Calculated properties

tetragonal Al4PAs2Sb (P-4m2); r2SCAN0; computed lowest direct bandgap: 2.478 eV
triclinic TaAs2 (P-1); GGA-PBEsol; cell volume per atom: 18 Å^3/atom
orthorhombic LiAuCa (Imm2), at 1.5 GPa; GGA-PBEsol (remark: without LO-TO splitting); highest optical phonon frequency at Γ: 384 cm-1
hexagonal ZrS (P-62m); OFR2; cell volume per atom: 19 Å^3/atom [experiment: ZrS (P4/nmm): volume 19.88 Å³/atom (diffraction)]
cubic PtHfSi (F-43m), [001] axis strained uniaxially by -2%; LDA; cell volume per atom: 18 Å^3/atom [experiment: unstrained PtHfSi (Pnma): volume 15.91 Å³/atom (diffraction)]
orthorhombic TlAgTe (Cmcm); HSE (remark: doubtful: it includes the strain energy of another functional's geometry); ΔHf: -0.3 eV atom⁻¹ [experiment: TlAgTe (Pnma): formation enthalpy -0.217 eV/atom (298 K, EMF)]
CoN (F-43m), at 6 GPa; HSE (remark: without LO-TO splitting); highest optical phonon frequency at Γ: 695 cm-1
trigonal In3P2As (P-3m1), [0001] axis strained uniaxially by -0.5%; r2SCAN+D3(BJ); computed band gap: 0.0 eV
cubic AlCu2Pt (F-43m); BEEF-vdW; cell volume per atom: 14 Å^3/atom
monoclinic Cu2MgSiSeTe3 (Cm), under biaxial strain of +2.25% in the (001) plane, other dimensions fixed; BLYP; computed lowest direct bandgap: 0.182 eV
hexagonal ZnNaAs (P-6m2); GGA-PBEsol; cell volume per atom: 22 Å^3/atom
Nb2W (I4/mmm); PET-OMAD-S (machine-learned potential); ΔHf: 0.0 eV atom⁻¹
cubic Ir7Ru (Fm-3m); PET-OMAD-S (machine-learned potential) (remark: without LO-TO splitting); highest optical phonon frequency at Γ: 205 cm-1
hexagonal Ru3Mo (P63/mmc); GGA-PBEsol; density of states within about 0.2 eV of the Fermi energy: 0.989 states/eV per atom
tetragonal Ti4C5 (I4/m); PET-OMat-S (machine-learned potential) (remark: without LO-TO splitting); highest optical phonon frequency at Γ: 582 cm-1
tetragonal Al2Ru (I4/mmm); GAM; cell volume per atom: 14 Å^3/atom
AgBiW2O8 (P-1); HSE; computed band gap: 2.9 eV
tetragonal Hg2V (I4/mmm); GGA-PBEsol; density ρ: 14.04 g cm⁻³; average nearest-neighbor distance: 2.836 Å; cell parameter a: 2.916 Å; unit-cell edge length c: 12.58 Å; mean bond length between the Hg site and its 10 nearest neighbours: 2.933 Å
rhombohedral Al3InP2As2 (R3m), at 2 GPa; r²SCAN; total (electronic + ionic) dielectric constant: 10
cubic Lu4O (Pm-3m); r²SCAN; cell volume per atom: 22 Å^3/atom
BaSnS2 (Pm); GGA-PBEsol (remark: without LO-TO splitting); highest optical phonon frequency at Γ: 289 cm-1
Y3Sb2Se (P-3m1); GGA-PBEsol; incompressibility: 71 GPa
orthorhombic Mg5Ti3 (Pmmm), using the Ti3In5 cell parameters; HSE (remark: without LO-TO splitting); highest optical phonon frequency at Γ: 293 cm-1
SrMg2O3 (Immm); AK13; computed lowest direct bandgap: 5.273 eV
orthorhombic Hg3CdS3Te (Pmn21); PET-OMat-S (machine-learned potential); cell volume per atom: 29 Å^3/atom
Ba3SiS4O (R3m); TASK (remark: doubtful); harmonic average of the effective mass of holes over crystal directions: 1.458 m_e
trigonal Zn2HgCd3Te6 (P3m1); LDA; ΔHf: -0.2 eV atom⁻¹
orthorhombic Hf4C3O (Cmmm); HSE; ΔHf: -1.5 eV atom⁻¹
monoclinic Y2MgF8 (C2/m), [010] axis strained uniaxially by +3%; GGA-PBEsol; lowest ω_opt(Γ) (< 0 if imaginary): 110.2 cm-1; average electronic part of the relative permittivity: 2.378; mean long-wavelength refractive index: 1.542
triclinic Sn2Ca3GeTe6 (P1); GGA-PBEsol; ΔHf: -0.9 eV atom⁻¹
Ti5S4 (I4/m); GGA-PBEsol; cell volume per atom: 16 Å^3/atom
211 MAX phase AlV2C, [11-20] axis strained uniaxially by -2%; r²SCAN; unit-cell edge length c: 13.18 Å; density ρ: 5.003 g cm⁻³; average nearest-neighbor distance: 2.179 Å; minimum first-shell distance around C: 1.998 Å; distance from C to its farthest first-shell neighbor: 2.015 Å; mean ε_trans: 0.432 % [experiment: unstrained AlV2C (211 MAX phase, P63/mmc): density 4.8 g/cm³; unstrained AlV2C (MAX phase, P63/mmc): a = 2.91, c = 13.1 Å (single crystal)]